DFT results

bct carbon in #139
functional: DFT-LDA
volume: 6 Å³ per atom
observed: C (Fd-3m): volume 5.67 Å³/atom (303 K, diffraction)

Li2GeO3 in Cmc21, (110) surface, 14.3 Å film
functional: RPBE
remark: doubtful: it includes the strain energy of another functional's geometry
surface energy: 0.9 J/m²

Ga6N3P2As in #1, V_Ga^{0} (site 5 of 6), 24-atom supercell, elemental reference states
functional: GGA-PBE
remark: doubtful: it includes the strain energy of another functional's geometry
formation energy: 2.1 eV

hexagonal-diamond Ge in P63/mmc, (11-20) surface, 10.0 Å film, hydrogen-capped
functional: HSE
ionization energy: 4.8 eV

Li2TaNbO6 in R3
functional: HSE06@PBE
calculated band gap: 5.5 eV

galena (lead sulfide), (001) surface plane, film thickness 11.7 Å
functional: DFT-LDA
electron affinity: 3.6 eV
observed: PbS (Fm-3m): electron affinity 4.6 eV (300 K)

rutile titanium dioxide in #136, (110) surface plane, film thickness 6.4 Å
functional: DFT-LDA
mean distance to the nearest neighbour: 1.837 Å
distance between the film's outermost nuclei: 5.932 Å
shortest distance between two atoms: 1.764 Å

InGaPAs in #31, (100) surface plane, film thickness 6.2 Å
functional: DFT-LDA
remark: doubtful: it includes the strain energy of another functional's geometry
surface energy: 0.8 J/m²

Ge3Si5 in #6, As_Si (site 1 of 5), on 1 of 20 sublattice sites
functional: SCAN
calculated widest gap near the Fermi level: 0.736 eV
calculated gap between filled and empty levels: 0.000 eV

CaZnF4 in #123
functional: GGA-PBEsol
volume: 12 Å³ per atom
observed: CaZnF4 (I41/a): volume 13.00 Å³/atom (diffraction)

ZrTi3Si4 in #6, Hf_Zr, on 1 of 4 sublattice sites
functional: DFT-LDA
density of states within about 0.4 eV of the Fermi level: 0.381 states/eV per atom

GeSb2Te4 in R-3m, neutral Te vacancy (next to 3 Ge and 3 Te), 28-atom cell
functional: LAK
density of states within about 0.4 eV of the Fermi level: 0.448 states/eV per atom

GaAlGeO5 in Pc, Cd substituting for Ga (6-fold site), 1 in 4
functional: GGA-PBE
calculated widest gap near the Fermi level: 2.367 eV
calculated gap between filled and empty levels: 0.000 eV

zinc-blende ZnSe in F-43m
functional: HSE06@PBE
calculated band gap: 2.1 eV
observed: band gap 2.71 eV (298 K)

CdI2-type magnesium iodide
functional: PW91
hole mass (harmonic mean over directions): 0.723 m_e

InGaTe2, freestanding sheet
functional: GGA-PBE
remark: doubtful
ionization energy: 5.3 eV

Cs2FI in #166, (11-20) surface plane, film thickness 9.6 Å
functional: GGA-PBE
electron affinity: 1.7 eV

Si3C2 in Cm
functional: GGA-PBE
mean distance from Si to its nearest neighbour: 1.984 Å

La2GaAlO6 in #148, (11-20) surface plane, film thickness 5.4 Å
functional: PBE+D3(BJ)
electron affinity: 2.4 eV

InGa2As3 in #44, (010) surface plane, film thickness 18.7 Å
functional: r²SCAN
ionization energy: 5.1 eV

NbW2S6 in #8
functional: PBE+D3(BJ)
calculated band gap: 0.0 eV

Ru2IrNi2Al5 in #99
functional: GGA-PBE
density of states within about 0.2 eV of the Fermi level: 0.443 states/eV per atom

Zr2TiN3 in #164, (10-10) surface plane, film thickness 10.9 Å
functional: GGA-PBEsol
calculated band gap: 0.0 eV

MnFePtNi in #99, (110) surface plane, film thickness 7.6 Å
functional: GGA-PBEsol
magnetic moment: 1.9 μB per atom

ScTlS2 in #194, (11-20) surface plane, film thickness 9.3 Å
functional: DFT-LDA
electron affinity: 3.3 eV

Janus PtSSe in #156, freestanding sheet, 3-layer
functional: GGA-PBEsol
remark: doubtful
work function: 5.4 eV

SnGeH, sheet
functional: r²SCAN+rVV10
ionization energy: 4.9 eV

Zr2InN3 in #71
functional: MACE-MPA-0 (machine-learned potential)
formation energy: -0.9 eV per atom

HfTa2C3, slab cut parallel to the (001) plane, slab thickness ca. 10 Å, Miller indices {110} in the underlying cubic lattice, W substitution at the outermost Ta positions
functional: r²SCAN
density of states within about 0.2 eV of the Fermi level: 0.306 states/eV per atom

Ga4N3Cl3 in #8
functional: DFT-LDA
remark: doubtful
hole mass (harmonic mean over directions): 5.162 m_e

FePt2Ni in #47
functional: EAM (force field)
bulk modulus: 212 GPa

β-antimony tetroxide, Te_Sb (4-fold site), on 1 of 12 sublattice sites
functional: GGA-PBEsol
substitution energy: 2.3 eV